{"formula": "Ge3 Pb2 Sn3", "sg": "R3m", "xc": "r2SCAN", "volume [Å³ per atom]": 32.1}
{"formula": "As1 Cd1 Ga1 Se1", "sg": "R3m", "xc": "HSE06", "volume [Å³ per atom]": 25.7}
{"formula": "B3 magnesium selenide", "case": "biaxial ε_∥ = -0.8%, (001) plane", "xc": "PBEsol", "volume [Å³ per atom]": 26.0}
{"formula": "zirconium niobium arsenide (ZrNbAs)", "sg": "I4/mmm", "case": "biaxial ε_∥ = -1.6%, (001) plane", "xc": "HISS", "volume [Å³ per atom]": 17.7}
{"formula": "tin silicide (SnSi)", "sg": "Cm", "xc": "r2SCAN", "volume [Å³ per atom]": 27.0}
{"formula": "Ge1 Si1", "sg": "R-3m", "xc": "GFN1-xTB (tight binding)", "volume [Å³ per atom]": 23.0}
{"formula": "CoPd5", "sg": "P-62m", "case": "+2.25% biaxial strain in the (10-10) plane", "xc": "HSE06", "remark": "doubtful: the cells may be in different spin or electronic states, so their differences needn't come from the stated change", "volume [Å³ per atom]": 15.2}
{"formula": "intermetallic ScNb3Zr2", "sg": "P-62m", "xc": "PET-OMat-S (machine-learned potential)", "volume [Å³ per atom]": 20.8}
{"formula": "kotulskite (PdTe)", "sg": "P63/mmc", "case": "+2.4% biaxial strain in the (10-10) plane", "xc": "PBEsol", "volume [Å³ per atom]": 21.4, "experimental value": "unstrained PdTe (P63/mmc): volume 21.17 Å³/atom (diffraction)"}
{"formula": "FrCsPb2F6", "sg": "Fm-3m", "xc": "PET-MAD-S 1.6+D3(BJ) (machine-learned potential)", "volume [Å³ per atom]": 22.4}
{"formula": "potassium silver fluoride (KAgF6)", "sg": "R-3m", "xc": "PBEsol", "remark": "doubtful: two programs disagree under PBEsol", "volume [Å³ per atom]": 15.1}
{"formula": "intermetallic PtIrCu2", "sg": "Fm-3m", "xc": "r2SCAN", "volume [Å³ per atom]": 13.2}
{"formula": "Y2C electride", "sg": "R-3m", "xc": "r2SCAN", "volume [Å³ per atom]": 23.2, "experimental value": "volume 22.71 Å³/atom (diffraction)"}
{"formula": "RbK2LaBr6", "sg": "R3", "case": "+0.5% biaxial strain in the (0001) plane", "xc": "LDA", "volume [Å³ per atom]": 37.4}
{"formula": "zirconium vanadium carbide (ZrV2C2)", "sg": "R-3m", "xc": "PBEsol", "volume [Å³ per atom]": 11.6}
{"formula": "As1 Li2 P1 Zn2", "sg": "Cm", "case": "uniaxial [100] strain of +2.4%", "xc": "SevenNet-l3i5 (machine-learned potential)", "volume [Å³ per atom]": 16.4}
{"formula": "rock-salt cadmium selenide", "xc": "HSE06", "volume [Å³ per atom]": 23.0, "experimental value": "CdSe (P63mc): volume 28.05 Å³/atom (diffraction)"}
{"formula": "Ga3 In2 P3 Te3", "sg": "Pmm2", "xc": "MACE-MPA-0 (machine-learned potential)", "volume [Å³ per atom]": 27.5}
{"formula": "hafnium titanium zirconium nitride (HfTi4ZrN6)", "sg": "P4/mmm", "xc": "r2SCAN", "volume [Å³ per atom]": 10.4}
{"formula": "Al3 Ga1 P3 Sb1", "sg": "Amm2", "xc": "HSE06", "volume [Å³ per atom]": 22.4}
{"formula": "intermetallic ZrAgCu4", "sg": "F-43m", "xc": "PBEsol", "volume [Å³ per atom]": 13.6}
{"formula": "TaRhPtCu", "sg": "F-43m", "xc": "AM05", "volume [Å³ per atom]": 14.4}
{"formula": "LaInTe2", "sg": "R3m", "case": "-2% uniaxial strain along [11-20]", "xc": "LDA", "volume [Å³ per atom]": 34.5}
{"formula": "As1 Lu1 O8 Ta1 Y1", "sg": "I-4m2", "xc": "PBEsol", "volume [Å³ per atom]": 13.5}
{"formula": "antiperovskite Ca3SnO", "case": "biaxial ε_∥ = +0.75%, (110) plane", "xc": "r2SCAN+D3(BJ)", "volume [Å³ per atom]": 22.2, "experimental value": "unstrained Ca3SnO (Pm-3m): volume 22.59 Å³/atom (diffraction)"}
{"formula": "intermetallic HfAgZn", "sg": "P-6m2", "xc": "MS0", "volume [Å³ per atom]": 17.0}
{"formula": "Cu2 Se2 Si1 Te2 Zn1", "sg": "C2", "xc": "r2SCAN+rVV10", "volume [Å³ per atom]": 23.4}
{"formula": "Sc3InN4", "sg": "C2/m", "xc": "PET-MAD-S 1.6 (machine-learned potential)", "volume [Å³ per atom]": 11.7}
{"formula": "Ba2 F2 O1 Se2 Zn2", "sg": "I4/mmm", "xc": "PBEsol", "volume [Å³ per atom]": 18.7}
{"formula": "Mn1 O2 Se2 Sr2 Zn1", "sg": "Cm", "xc": "PET-OMat-S (machine-learned potential)", "volume [Å³ per atom]": 21.9}
{"formula": "F1 H5 Li6", "sg": "C2/m", "xc": "PBEsol", "volume [Å³ per atom]": 7.9}
{"formula": "barium strontium oxide (BaSr3O4)", "sg": "Pm-3m", "case": "biaxial ε_∥ = -1%, (001) plane", "xc": "LDA+SOC", "volume [Å³ per atom]": 17.1}